PBE predicts that yttrium gold germanide (YAuGe) (space group P63mc, No. 186) (remark: doubtful) has an electronic density of states near the Fermi level (within about 0.2 eV) of 0.152 states/eV per atom.

PET-OMAD-S (machine-learned potential) gives CaWO4 (space group I41/a) (remark: without LO-TO splitting) a highest optical phonon frequency at Γ of 897 cm^-1. In experiments on it, the highest zone-centre phonon is 912 cm⁻¹ (scheelite, quoted from earlier observation).

optB88-vdW gives potassium magnesium iodide (K2MgI4) (space group I4/mmm, No. 139) (remark: without LO-TO splitting) a highest optical phonon frequency at Γ of 229 cm^-1.

LAK gives ScPb3Se4 (space group Pm-3m) (remark: doubtful: it includes the strain energy of another functional's geometry) a ΔH_f of -0.7 eV atom⁻¹.

PBEsol predicts that α-Li2O (-2% (001) biaxial strain) (remark: without LO-TO splitting) has a highest optical phonon frequency at Γ of 571 cm^-1. Experimentally, unstrained Li2O (antifluorite, Fm-3m) has a highest zone-centre phonon of 520 cm⁻¹ (powder, Raman spectroscopy).

PBEsol predicts that NaCl-type CsI (remark: without LO-TO splitting) has a highest optical phonon frequency at Γ of 62 cm^-1. Measurements on CsI (Pm-3m) find a highest zone-centre phonon of 63.7 cm⁻¹ (give or take 1.7).

PET-OMat-S (machine-learned potential) predicts that rock-salt NbC (space group Fm-3m, No. 225) (-0.8% (111) biaxial strain) has a lowest q = 0 optical phonon frequency ν_opt (minus sign if imaginary) of 483.8 cm^-1.

RPBE gives antiperovskite Ca3NSb (-0.8% strain applied along the [001] axis) a hole effective mass (harmonic mean over directions) of 0.176 mₑ, an elastic strain energy of 0.507 meV atom⁻¹ and a uniaxial normal stress (compression negative) of -0.875 GPa.

PBEsol gives beta-SiC (-2.4% strain applied along the [110] axis) a lowest q = 0 optical phonon frequency ν_opt (minus sign if imaginary) of 789.3 cm^-1.

PBE gives NiAs-type CuSn a volume of 19 Å³ per atom. Experimentally, it has a volume of 19.33 Å³/atom (diffraction).

PET-OMat-S+D3(BJ) (machine-learned potential) gives half-Heusler TiPdGe a volume of 17 Å³ per atom. As measured, TiPdGe (P-62m) has a volume of 15.52 Å³/atom (293 K, diffraction).

r2SCAN predicts that ZB GaAs (+2.4% strain applied along the [110] axis) has a volume of 23 Å³ per atom. When unstrained GaAs (F-43m) is measured, the volume is 22.59 Å³/atom (diffraction).

PBEsol gives white tin (Sn) an electronic density of states near the Fermi level (within about 0.2 eV) of 0.468 states/eV per atom, a ⟨v_F⟩ of 12.92 10⁵ m/s, an intraband plasma frequency ω_p (isotropic average) of 9.150 eV, an unscreened plasma energy in the basal plane of 9.435 eV, a c-axis Drude plasma frequency of 8.550 eV and a (ρλ)_avg over directions of 8.259 10⁻¹⁶ Ω m².

PBEsol predicts that calcite-type AlBO3 (space group R-3c, No. 167) has a lowest q = 0 optical phonon frequency ν_opt (minus sign if imaginary) of 314.1 cm^-1, a direction-averaged lattice contribution to the thermal conductivity at 300 K of 42.19 W m-1 K-1, a phonon thermal conductivity perpendicular to the c-axis at 300 K of 42.99 W m-1 K-1, a lattice contribution to the c-axis thermal conductivity at 300 K of 40.58 W m-1 K-1 and a Tr(κ_L)/3 at 300 K with zero isotopic mass variance of 42.78 W m-1 K-1.

PBEsol predicts that hexagonal Li3P (space group P63/mmc) (-1% biaxial strain in the (0001) plane) has an elastic strain energy of 1.443 meV atom⁻¹ and an avg. in-plane stress (+ = tension) of -1.320 GPa.

MACE-MPA-0 (machine-learned potential) gives AlBAs2 (space group R3m, No. 160) (+0.8% (0001) biaxial strain) an elastic strain energy of 1.029 meV atom⁻¹ and an avg. in-plane stress (+ = tension) of 1.056 GPa.